Simulation summary

At the HSE06@PBE level, an atomically thin sheet of Sb2Se3 [Pnma] (3 layers) shows a valence band maximum below the vacuum level of 5.26 eV. Experiment gives Sb2Se3 (orthorhombic, Pbnm setting, Pnma) an ionisation energy of 5.13 eV ((100) face, XPS valence band edge and secondary electron cut-off).

At the PBE level, Nb3Ta3CN5 [Pm] shows a DOS within ~0.4 eV of E_F of 0.150 states/eV per atom and a formation energy referenced to the Pm phases of TaNbN2 and TaNbC2 of -36.88 meV per atom.

At the PBEsol level, Nb2Ta4N3 [Cm] shows a V/N of 13.1 Å³ per atom.

According to PBEsol, ordered Hf0.25Ti0.75N [C2/m] has an a-axis length of 10.03 angstrom, a b of 3.035 angstrom, a lattice constant c of 5.270 angstrom and a lattice angle β of the conventional cell of 99.91 deg.